Simulation summary

| Crystal | Symmetry | Case | Theory | Remark | Result | experiment |
|---|---|---|---|---|---|---|
| lithium uranium sulfide (Li₂US₃) | C2/m | - | r2SCAN | - | D$_{calc}$ 4.79 g/cm3; energy relative to competing phases -27 meV per atom; E$_{coh}$ 4.61 eV atom⁻¹; total DOS at the Fermi energy 0.17 per eV per atom | - |
| Ba$_3$SiTeS$_4$ | No. 62 | - | HSEsol | - | magnetization M 0.0 μB/atom | - |
| K$_2$NaLaSb$_2$ | No. 115 | - | HSE06 | - | theoretical VBM–CBM gap 1.6 eV | - |
| ordered LiTaSe$_{1.5}$S$_{0.5}$ | No. 156 | - | r2SCAN | - | formation enthalpy -1.2 eV atom⁻¹ | - |
| FeF$_4$ | No. 14 | - | HSE06 | - | theoretical VBM–CBM gap 3.5 eV | - |
| VIrB | No. 189 | nonmagnetic calculation | r2SCAN | - | formation enthalpy -0.6 eV atom⁻¹ | - |
| Ta2O3Cl3 | P4/mmm | - | r2SCAN | - | magnetization M 0.0 μB/atom | - |
| Sm3TiBi5 | P63/mcm | - | r2SCAN+rVV10 | 4f moments left out | magnetization M 0.0 μB/atom | - |
| Lu$_2$Au$_2$In | No. 127 | - | r2SCAN | - | D$_{calc}$ 12.90 g/cm3; energy relative to competing phases -14 meV per atom; E$_{coh}$ 4.45 eV atom⁻¹; total DOS at the Fermi energy 0.47 per eV per atom | - |
| ErPdGa | No. 62 | - | PBE | - | D$_{calc}$ 9.76 g/cm3; energy relative to competing phases -52 meV per atom; total DOS at the Fermi energy 0.55 per eV per atom | - |
| NaBeP | No. 129 | - | DD-r2SCANH | - | theoretical VBM–CBM gap 2.6 eV | - |
| Cs$_2$AgF$_4$ | No. 64 | - | r2SCAN+rVV10 | the magnetic order is undecided | magnetization M 0.1 μB/atom | saturation moment per atom = 0.1286 μB (saturation magnetization) |
| K3Au3P2 | R-3m | - | PBE | - | formation enthalpy -0.5 eV atom⁻¹ | - |
| Sr2MgP2 | Cmc21 | - | r2SCAN | - | magnetization M 0.0 μB/atom | - |
| Ba$_2$SrV$_2$O$_8$ | No. 160 | - | the RPA on formation and cohesion (on PBEsol's orbitals) | - | cohesive energy E$_{coh}$ from ACFDT-RPA 5.64 eV atom⁻¹; ΔE$_f$^RPA -3.00 eV atom⁻¹ | - |
| Ag$_2$PtBr$_6$ | No. 148 | - | rev-vdW-DF2 | - | volume per atom 26 Å³ per atom | - |
| PbAu2Cl4 | P4/mmm | - | HSE06 | - | magnetization M 0.0 μB/atom | - |
| ordered Mg$_{0.5}$Zn$_{0.5}$Pt | No. 139 | - | r2SCAN | - | magnetization M 0.0 μB/atom | - |
| Si$_4$P$_3$H$_7$ | No. 157 | - | r2SCAN | - | volume per atom 22 Å³ per atom | - |
| Pb$_2$CuF$_6$ | No. 63 | - | r2SCAN | - | maximum local moment m$_{max}$ 0.74 μB; saturation magnetization 0.00 T; energy gain of the FM state over the most stable alternative spin configuration -12.4 meV per magnetic atom | - |
| BeAlReO$_6$ | No. 113 | - | r2SCAN+rVV10 | - | formation enthalpy -2.4 eV atom⁻¹ | - |
| tetragonal LiInO$_2$ | - | - | r2SCAN | - | G 61 GPa; Young's modulus 155 GPa | - |
| TaAu$_2$ | No. 71 | - | r2SCAN | - | G 68 GPa; Young's modulus 184 GPa | - |
| Th$_2$SiTe$_2$ | No. 164 | - | HSE06 | - | theoretical minimum direct band gap 0.58 eV | - |